trigonal Ga5InN6 (P3m1, no. 156), (0001) in-plane biaxial strain of -0.5% by GFN1-xTB (tight binding) -> volume 13.5 Å³ per atom
rhombohedral Li2TaNbO6 (R3, no. 146), +2.4% strain along the [1-100] axis, no transverse cell relaxation by PBEsol -> energy relative to the unstrained cell 3.429 meV/atom, uniaxial stress, positive in tension 4.810 GPa
cubic CdAl (Pm-3m, no. 221) by rSCAN -> density of states within about 0.2 eV of the Fermi level 0.404 states/eV per atom
orthorhombic RuRhCo2Al4 (Pmm2, no. 25), -0.8% strain applied along the [010] axis by PET-OMat-S (machine-learned potential) -> energy relative to the unstrained cell 0.727 meV/atom, uniaxial stress, positive in tension -2.268 GPa
Mo4S6SeTe (Pm), +2.25% shear strain between [010] and [001] by GFN1-xTB (tight binding) (remark: doubtful: it relaxed to a cell whose proportions differ from the given one's by over 8%) -> hole mass (harmonic mean over directions) 1.193 m_e, energy relative to the unstrained cell 0.298 meV/atom, shear stress 0.229 GPa
rhombohedral SiGe (R3m, no. 160), (0001) in-plane biaxial strain of +1% by PET-MAD-S 1.6 (machine-learned potential) -> energy relative to the unstrained cell 2.261 meV/atom, mean in-plane stress, positive in tension 1.689 GPa
trigonal BaMg2P2 (P-3m1, no. 164) by PBE -> bulk modulus 51 GPa
orthorhombic GdMnCu4Pb (Pnma, no. 62) by PBE+U -> volume 16.9 Å³ per atom
trigonal CdZnSSe (P3m1, no. 156), (0001) in-plane biaxial strain of +2% by PET-OMat-S (machine-learned potential) -> energy relative to the unstrained cell 5.563 meV/atom, mean in-plane stress, positive in tension 1.742 GPa
monoclinic YAlSi2O7 (C2, no. 5) by MACE-MPA-0 (machine-learned potential) -> shear modulus (Hill average) 72.47 GPa, Young's modulus (Hill average) 188.1 GPa, Poisson's ratio (Hill average) 0.298, longitudinal speed of sound in a polycrystal 8.136 km/s, transverse speed of sound in a polycrystal 4.368 km/s, elastic Debye temperature 647.3 K
hexagonal Ir2GaBi (P-6m2, no. 187) by PBE -> volume 19.4 Å³ per atom
BAs, sheet by LDA -> ionization potential 5.10 eV
orthorhombic PdNiSi2 (Pmm2, no. 25) by SevenNet-0 (machine-learned potential) (remark: doubtful: it relaxed to a cell whose proportions differ from the given one's by over 8%) -> volume 13.1 Å³ per atom
CdSb (Pbca) by PET-OMAD-S (machine-learned potential) -> volume 28.3 Å³ per atom [experiment: volume = 28.46 Å³/atom (diffraction)]
T′-La2CuO4 (I4/mmm, no. 139) by PBE (remark: doubtful) -> density of states within about 0.2 eV of the Fermi level 0.124 states/eV per atom
hexagonal Rh5B4 (P63/mmc, no. 194), -1% strain applied along the [11-20] axis by PET-OMAD-S (machine-learned potential) -> energy relative to the unstrained cell 0.721 meV/atom, uniaxial stress, positive in tension -2.179 GPa
CdZnS2 (P-4m2), +2.25% biaxial strain in the (001) plane, other dimensions held by LDA -> calculated band gap 1.13 eV
trigonal Cd2SSe (P3m1, no. 156), (0001) in-plane biaxial strain of +2.25% by PBEsol (remark: without LO-TO splitting) -> highest zone-center phonon frequency 255 cm⁻¹
Ti2Sn2ReSe10, sheet by revPBE (remark: doubtful) -> work function 5.32 eV
CrTaSe4, sheet, -0.8% uniaxial strain along a shortest lattice vector by PBEsol -> calculated band gap 0.00 eV
Mg3ZnO4 (Pm-3m), at 5 GPa by PBEsol -> calculated band gap 2.35 eV
tetragonal ScAsO4 (I-4, no. 82), in the unit cell of ScPO4 by PBEsol (remark: doubtful) -> mean distance from the As site to its 4 nearest neighbours 1.697 Å
tetragonal WGeSi (I4mm, no. 107), (100) in-plane biaxial strain of +2.25% by PBEsol -> lattice constant c 8.196 Å, density 10.77 g/cm³, mean distance to the nearest neighbour 2.655 Å, shortest distance from W to its first shell of neighbours 2.647 Å, longest distance from W to its first shell of neighbours 2.814 Å, strain normal to the (100) plane -1.279 %
L12 ScPd3 (Pm-3m, no. 221) by r2SCAN+rVV10 -> volume 15.6 Å³ per atom [experiment: volume = 15.63 Å³/atom (diffraction)]
Na4VTeO6 (P-1) by PBE+U -> largest spin moment on one atom 2.530 μB
Ru2NiAl3 (Cmmm) by PBEsol -> longest distance from Ru to its first shell of neighbours 3.019 Å
tetragonal Sc3InN4 (I4/mmm, no. 139) by PET-MAD-S 1.6 (machine-learned potential) -> shear modulus (Hill average) 138.5 GPa, Young's modulus (Hill average) 333.9 GPa, elastic constant C11 351.0 GPa, elastic constant C12 103.6 GPa, elastic constant C13 113.5 GPa, elastic constant C33 339.3 GPa
L10 NiFe (P4/mmm, no. 123), +0.75% strain applied along the [001] axis by EAM (force field) -> energy relative to the unstrained cell 0.203 meV/atom, uniaxial stress, positive in tension 0.858 GPa
W4S7Te (Cm) by GFN1-xTB (tight binding) -> calculated band gap 1.47 eV
cubic BaNbO3, +1.5% strain applied along the [110] axis by r2SCAN -> volume 13.9 Å³ per atom [experiment: unstrained BaNbO3 (Pm-3m): volume = 13.18 Å³/atom (diffraction)]
InAlN2 (P3m1), +0.5% biaxial strain in the (0001) plane by PBEsol -> lattice constant a 3.324 Å, lattice constant c 5.433 Å, density 5.425 g/cm³, mean distance to the nearest neighbour 1.957 Å, shortest distance from Al to its first shell of neighbours 1.868 Å, longest distance from Al to its first shell of neighbours 1.993 Å
SnSe, sheet, ε_biax = -2% in plane by HSE03 (remark: doubtful: the k-points may have missed a band edge, or a crossing of bands) -> ionization potential 4.09 eV